[GW (G0W0@PBE)] Ge2STe [R3m]: calculated minimum direct energy gap = 0.341 eV
[DFT-HSE06] BaCu4Se3 [Cmcm], -1.5% biaxial strain parallel to (100): calculated minimum direct energy gap = 1.113 eV
[GW (G0W0@HSE06)] InAl5As5Sb [Cm], on the lattice of InAl5P5Sb: calculated minimum direct energy gap = 1.830 eV
[GLLB-SC] InGaS3 [P6_1], at 4.5 GPa: calculated minimum direct energy gap = 3.924 eV; vs measured: InGaS3 (P61) at ambient pressure: band gap 2.73 eV (imaging spectroscopic ellipsometry)
[HSEsol] hexagonal La2O2S: calculated minimum direct energy gap = 4.404 eV
[DFT-HSE06] double perovskite LiLa2NbO6, (001) plane strained biaxially by +2.4%, remaining dimensions unchanged: calculated minimum direct energy gap = 5.238 eV, E(ε) − E(0) = 9.386 meV/atom, mean in-plane stress σ_∥ (positive = tensile) = 4.996 GPa
[DFT-HSE06] HfSeBr2 [R3m]: calculated minimum direct energy gap = 2.989 eV, hole effective mass (harmonic mean over directions) = 2.547 m_e
[HSE06+D3(BJ)] C3Cl3N3 [C2/c]: calculated minimum direct energy gap = 5.470 eV
[HISS] C20H14N2O2 [P-1]: calculated minimum direct energy gap = 2.952 eV
[B3LYP] CsPbI3 [Cmcm], +1.6% biaxial strain in the (001) plane: calculated minimum direct energy gap = 3.510 eV, median of the optical transition energies = 5.940 eV
[DSH] zinc-blende MgSe [F-43m], +1.5% biaxial strain parallel to (001): calculated minimum direct energy gap = 4.403 eV, median of the optical transition energies = 8.115 eV; vs measured: unstrained MgSe (zinc blende, F-43m): band gap 4.05 eV (300 K)
[DFT-HSE06] Sr2AsF [R-3m]: calculated minimum direct energy gap = 1.727 eV
[DFT-r2SCAN] Ca2AlNbO6 [C2/m]: calculated minimum direct energy gap = 3.818 eV
[revPBE0] Al2Te3 [I41md], +2.4% uniaxial strain along [110]: calculated minimum direct energy gap = 3.248 eV; vs measured: unstrained Al2Te3 (hexagonal, P63mc): band gap 2.3 eV
[DFT (LDA)] Ag2SiSe3 [P2_1/c]: calculated minimum direct energy gap = 0.669 eV
[Hartree-Fock] chalcopyrite CuBS2: calculated minimum direct energy gap = 9.386 eV; vs measured: optical gap 3.61 eV (at an unstated temperature, by diffuse reflectance, on a powder)